WTiS2Se2 (R3m), in the unit cell of WSnS2Se2 by LDA → density of states within about 0.2 eV of the Fermi energy 0.369 states/eV per atom
alpha-SnS (Pnma), -2% biaxial strain in the (100) plane by r2SCAN → strain energy Es 5.112 meV per atom, average in-plane stress (σxx + σyy)/2 (tensile > 0) -1.676 GPa
intermetallic BaPd2Au4 (I4/mmm) by r2SCAN+SOC → density of states within about 0.2 eV of the Fermi energy 0.356 states/eV per atom
TiSi4TaC6 (P3m1), (10-10)-plane biaxial strain: -1.2% by PBEsol → strain energy Es 4.570 meV per atom, average in-plane stress (σxx + σyy)/2 (tensile > 0) -5.504 GPa
NbP2 (C2/m), +1% biaxial strain in the (001) plane by PBEsol → cell volume per atom 15.8 Å³ per atom
BaYAgSe3 (Cmcm) by r2SCAN (remark: without LO-TO splitting) → highest optical phonon frequency at Γ 192 cm-1
InGaPSb (R3m), +3.6% uniaxial deformation along [0001], cell otherwise fixed by r2SCAN → average nearest-neighbor distance 2.612 angstrom, shortest center-to-vertex distance in the Ga coordination polyhedron 2.557 angstrom, maximum distance from Ga to its first-shell neighbors 2.737 angstrom
Al2BP3 (P3m1), +2% uniaxial strain parallel to [0001] by LDA → calculated minimum direct energy gap 1.353 eV
radium strontium hafnium oxide (Ra2SrHf2O7) (I4/mmm), in the unit cell of Ba2SrHf2O7 by rev-vdW-DF2 → calculated minimum direct energy gap 3.802 eV
BTaO4 (F-43m) by PBEsol → cell volume per atom 18.4 Å³ per atom [experimental value: BTaO4 (I41/amd): volume 8.82 Å³/atom (diffraction)]
BaCu2Te2 (P-3m1) by MS2 → calculated VBM–CBM gap 0.66 eV
zirconium tungsten silicide (ZrWSi) (Pnma) by HISS → cell volume per atom 16.6 Å³ per atom
Be2SiGeP3Sb (P1) by HSE06 → cell volume per atom 18.7 Å³ per atom
SbTe2 (C2/m) by PBEsol → lowest zone-centre optic mode frequency (negative when imaginary) 34.11 cm-1
barium tantalum niobium oxide (BaTaNbO6) (Cm) by LDA → E_form -3.20 eV/atom
N2SeS2O2 (C2/c), at 1 GPa by r2SCAN+D3(BJ) (remark: without LO-TO splitting) → highest optical phonon frequency at Γ 1211 cm-1
Sn6SiO8 (F-43m) by HISS → calculated minimum direct energy gap 2.842 eV, G_VRH 24.14 GPa, isotropic Young's modulus in the Voigt–Reuss–Hill (VRH) scheme 61.65 GPa, elastic stiffness coefficient c11 67.58 GPa, elastic stiffness coefficient c12 35.25 GPa, elastic stiffness coefficient c44 31.60 GPa
lithium scandium aluminum oxide (Li2ScAlO4) (I-42m) by GW (G0W0@PBEsol) → calculated minimum direct energy gap 7.227 eV
CdI2-type SiS2 (P-3m1), +2.25% uniaxial strain along [11-20], other dimensions held by optB88-vdW → lowest zone-centre optic mode frequency (negative when imaginary) 227.4 cm-1
yttrium silver selenide (YAgSe2) (P2/m), in the unit cell of YAgS2 by PBEsol → lowest zone-centre optic mode frequency (negative when imaginary) 45.26 cm-1, direction-averaged optical dielectric constant 9.826, n∞ (orientational average) 3.135
In5N3As2 (C2) by PET-OMAD-S (machine-learned potential) → G_VRH 37.58 GPa, isotropic Young's modulus in the Voigt–Reuss–Hill (VRH) scheme 99.06 GPa, Poisson's ratio (Voigt–Reuss–Hill average) 0.318, calculated Vickers hardness (empirical relation) 5.674 GPa, polycrystalline longitudinal sound velocity 4.667 km/s, shear sound speed (polycrystalline) 2.411 km/s
Ga3Al3Sb5As (P3m1) by PET-MAD-S 1.6 (machine-learned potential) → lowest zone-centre optic mode frequency (negative when imaginary) 30.90 cm-1, orientation-averaged phonon thermal conductivity at 300 K 25.37 W/m-K, lattice thermal conductivity perpendicular to the c axis at 300 K 29.13 W/m-K, lattice contribution to the c-axis thermal conductivity at 300 K 17.85 W/m-K, direction-averaged lattice contribution to the thermal conductivity at 300 K with every element isotopically pure 25.77 W/m-K
Cu2SnSTeSe (P21) by PBE0-1/3+SOC → calculated minimum direct energy gap 1.795 eV
AlB3N3P (R3m) by MACE-MPA-0 (machine-learned potential) → elastic stiffness coefficient c44 94.36 GPa, Poisson's ratio (Voigt–Reuss–Hill average) 0.299, polycrystalline longitudinal sound velocity 10.84 km/s, shear sound speed (polycrystalline) 5.803 km/s, ΘD (elastic) 945.6 K
magnesium tetraphosphide (P21/c), at 2.5 GPa by vdW-DF3-opt2 → calculated VBM–CBM gap 0.42 eV
sodium yttrium scandium selenide (Na2YScSe4) (P2/m) by r2SCAN+D3(BJ) → direction-averaged optical dielectric constant 5.810, n∞ (orientational average) 2.410
AsOF (Cc) by AFQMC → E_coh per atom 3.894 eV/atom
Heusler NbRu2Al by rMS-RPBEl → density of states within about 0.2 eV of the Fermi energy 0.055 states/eV per atom
intermetallic NiPtSn2 (P-3m1) by PBEsol → density of states within about 0.2 eV of the Fermi energy 0.431 states/eV per atom, mean Fermi velocity ⟨vF⟩ 8.247 10⁵ m/s, G_VRH 51.84 GPa, isotropic Young's modulus in the Voigt–Reuss–Hill (VRH) scheme 138.0 GPa, elastic stiffness coefficient c11 179.6 GPa, elastic stiffness coefficient c12 118.2 GPa
GaAl2N3 (I4/mmm), at 10 GPa by r2SCANh → cell volume per atom 8.3 Å³ per atom
intermetallic HfZrMo2 (P4/mmm) by PBEsol → calculated VBM–CBM gap 0.00 eV
ZnHgSn2P3Sb (P1) by PET-OMAD-S (machine-learned potential) → E_form -0.03 eV/atom